Computed values

TiAl2 in Pmmn
functional: PBEsol
V/N: 16.3 Å3/atom
measured: TiAl2 (Cmmm): volume 16.09 Å³/atom (diffraction)

monoclinic HgInAu$_4$Ag$_2$Mg$_4$ in P2/m, No. 10
functional: r²SCAN
V/N: 18.3 Å3/atom

monoclinic NiW$_3$Ta$_2$ in C2, No. 5, pressure: 8 GPa
functional: PBEsol
V/N: 15.3 Å3/atom

rhombohedral ZnCd$_3$S$_4$ in R$\bar{3}$m, No. 166, pressure: 8 GPa
functional: r²SCAN
V/N: 17.9 Å3/atom